DFT results

Te$_4$V$_3$ (P6$_3$/m, No. 176); PET-MAD-S 1.6 (machine-learned potential); atomic volume: 23.3 Å³ per atom [expt.: Te4V3 (C2/m): volume 22.29 Å³/atom (diffraction)]
Pb$_3$Si$_4$ (R$\bar{3}$m, No. 166); PET-MAD-S 1.6 (machine-learned potential); C$_{44}$: 23.84 GPa; Hill-averaged Poisson ratio: 0.291; polycrystalline longitudinal sound velocity: 3.838 km/s; polycrystalline transverse sound velocity: 2.082 km/s; Debye temperature Θ$_D$ from the average sound velocity: 225.7 K
marcasite-type iron diselenide (Pnnm, No. 58), pressure: 8 GPa; r²SCAN; longest Fe–neighbour distance in the first coordination sphere: 2.335 Å; volumetric change: -5.415 %
Pd$_3$Rh$_2$ (I4/mmm, No. 139); r²SCAN; atomic volume: 14.4 Å³ per atom
CsO$_4$TaTl$_2$ (Cm, No. 8); LDA; harmonic average of the effective mass of holes over crystal directions: 1.725 m_e
GeLaPPd (P4/nmm, No. 129); MACE-MPA-0 (machine-learned potential); bulk elastic modulus: 80 GPa
Cu$_2$La$_2$Sn (Cmmm, No. 65); PBEsol; bulk elastic modulus: 66 GPa
Al$_2$CoCu (P4/mmm, No. 123); PBEsol; atomic volume: 12.0 Å³ per atom
InLa$_2$O$_6$Ti (R$\bar{3}$, No. 148); PBEsol; C$_{44}$: 45.98 GPa; maximum atom-resolved spin moment: 0.573 Bohr magnetons; Hill-averaged Poisson ratio: 0.358; polycrystalline longitudinal sound velocity: 5.730 km/s; polycrystalline transverse sound velocity: 2.696 km/s; Debye temperature Θ$_D$ from the average sound velocity: 384.3 K
P$_4$Sr$_3$Zn$_2$ (C2/m, No. 12); r²SCAN; atomic volume: 22.9 Å³ per atom
LiO$_8$ (C2, No. 5); PBEsol; ΔH$_f$: -0.38 eV atom⁻¹
MgCdSSe (Pmm2), at 1.5 GPa; WC; calculated minimum direct band gap: 1.568 eV
CNNb$_2$Ti$_6$ (Fm$\bar{3}$m, No. 225); PBEsol; atomic volume: 14.4 Å³ per atom
Y4PAsBiSb (P2/m); HSE06; bulk elastic modulus: 72 GPa
Al$_2$Pt$_2$Rh (P$\bar{3}$m1, No. 164); r2SCAN+SOC; atomic volume: 15.0 Å³ per atom
CdCl$_6$Na$_2$Pb (R3, No. 146), uniaxial strain ∥ [1$\bar{1}$00]: +1%; GW (G0W0 from HSE06); calculated electronic band gap: 5.88 eV